First-principles data

DFT (r2SCAN) gives Sc2InS (space group P6_3/mmc, hexagonal) a volume of 21.0 Å³/atom. PET-OMat-S (machine-learned potential) predicts that La2CoNiCu2Si4 (space group P2_1/m, monoclinic) (2 + 2 superlattice) has a shear modulus (Hill average) of 57.56 GPa, a Young's modulus (Hill average) of 147.4 GPa, a Poisson's ratio (Hill average) of 0.281, a longitudinal speed of sound in a polycrystal of 5.453 km/s, a transverse speed of sound in a polycrystal of 3.009 km/s and an elastic Debye temperature of 391.5 K. DFT (r2SCAN) predicts that MoIr2Ga (space group P4/mmm, tetragonal) has a density of 15.94 g/cm³, a mean distance to the nearest neighbour of 2.653 Å, a lattice constant a of 2.839 Å, a lattice constant c of 7.111 Å and a mean distance from Mo to its 12 nearest neighbours of 2.773 Å. MS-PBEl gives Cs2MoI6 (space group P-3m1) a computed band gap of 0.00 eV. DFT (r2SCAN) predicts that RuBi (space group Pnma, orthorhombic) has a density of states within about 0.4 eV of the Fermi level of 0.861 states/eV per atom. DFT-PBEsol gives Ru2Ge (space group Pnma, orthorhombic) an energy of formation of -0.12 eV/atom. hybrid DFT (HSE06) predicts that CuSiAsS (space group R3m, rhombohedral) has a computed band gap of 1.03 eV. vdW-DF-C09 predicts that Ca2Ir2In (space group Immm, orthorhombic) (remark: doubtful: it includes the strain energy of another functional's geometry) has an energy of formation of -0.45 eV/atom. DFT-PBEsol gives Mn4Fe2AlGa (space group Pmmm) (1 + 1 superlattice) a mean distance from Al to its 12 nearest neighbours of 2.561 Å. SevenNet-l3i5 (machine-learned potential) gives Fe2CuCo2NiCd2 (space group P-4m2, tetragonal) (remark: doubtful: it relaxed to a cell whose proportions differ from the given one's by over 8%) a bulk modulus of 131 GPa. DFT (r2SCAN) predicts that W6SnPb (space group Pm-3, cubic) (1 + 1 superlattice) has a density of states within about 0.4 eV of the Fermi level of 0.527 states/eV per atom. PET-OMat-S (machine-learned potential) predicts that Ni2Ga2Al (space group P-3m1, trigonal) has an energy of formation of -0.48 eV/atom. DFT (r2SCAN) gives NbN (space group P-62m, hexagonal) a volume of 11.5 Å³/atom. When NbN (Fm-3m) is measured, the volume is 10.52 Å³/atom (diffraction). PET-OMat-S (machine-learned potential) gives Ni2MnFe (space group P4/mmm) (1 + 1 superlattice) (remark: not the ground state) an elastic constant C44 of 119.8 GPa, a Poisson's ratio (Hill average) of 0.197, a longitudinal speed of sound in a polycrystal of 4.698 km/s, a transverse speed of sound in a polycrystal of 2.887 km/s and an elastic Debye temperature of 423.7 K. DFT-PBEsol predicts that Nb3TaTiMo2 (space group R3m, rhombohedral) (1 + 1 superlattice) has a volume of 16.6 Å³/atom. EAM (force field) gives Co3Cu (space group Imm2, orthorhombic) a shear modulus (Hill average) of 64.87 GPa, a Young's modulus (Hill average) of 172.9 GPa, a highest zone-centre vibration of the computed cell of 309.8 cm⁻¹, a Poisson's ratio (Hill average) of 0.333, a longitudinal speed of sound in a polycrystal of 5.410 km/s and a transverse speed of sound in a polycrystal of 2.709 km/s.